## Li4ZrTiN4 [Cm]
DFT-HSE06 results
magnetization M: 0.00 Bohr magnetons per atom

## Pb3BaCl4F4 [P4mm]
DFT-HSE06 results
V/N: 21.4 Å3/atom

## Li2Ga7 [C2/m]
DFT-r2SCAN results
magnetization M: 0.00 Bohr magnetons per atom

## Na-Mg-Pb compound Na2Mg3Pb2 [Ibam]
DFT-r2SCAN results
V/N: 26.2 Å3/atom

## 3R-zirconium dichloride
r2SCAN+rVV10 results
mass density: 4.19 g/cm3
energy above the convex hull of competing phases: -103 meV per atom
E_coh: 4.91 eV atom⁻¹

## LiTlPdF6 [P-31c]
DFT-r2SCAN results
enthalpy of formation: -2.05 eV atom⁻¹

## LiLuZnO3 (lithium lutetium zinc oxide) [R3m]
the learned potential PET-MAD, at its own relaxed structure and not DFT's results
mean atomic volume of the MLFF-optimized structure: 12.17 Å3/atom
MLFF-predicted E_form after MLFF relaxation: -2.630 eV atom⁻¹
machine-learned force field energy above the hull of competing phases at MLFF-optimised geometries: 54 meV per atom

## ThHBr [R-3m]
r2SCAN+rVV10 results
magnetization M: 0.00 Bohr magnetons per atom

## Cs5PdP2 [Cmcm]
DFT-r2SCAN results
V/N: 60.7 Å3/atom

## B2O3 (boron trioxide) [P2]
DFT-r2SCAN results
V/N: 12.1 Å3/atom
experimental value: B2O3 (P3121): volume 9.05 Å³/atom (diffraction)

## TlAgI4 (thallium silver iodide) [C2]
DFT-PBE results
magnetization M: 0.00 Bohr magnetons per atom

## CaHo5IO12 [P1]
DFT-PBE results
mass density: 7.45 g/cm3
energy above the convex hull of competing phases: -54 meV per atom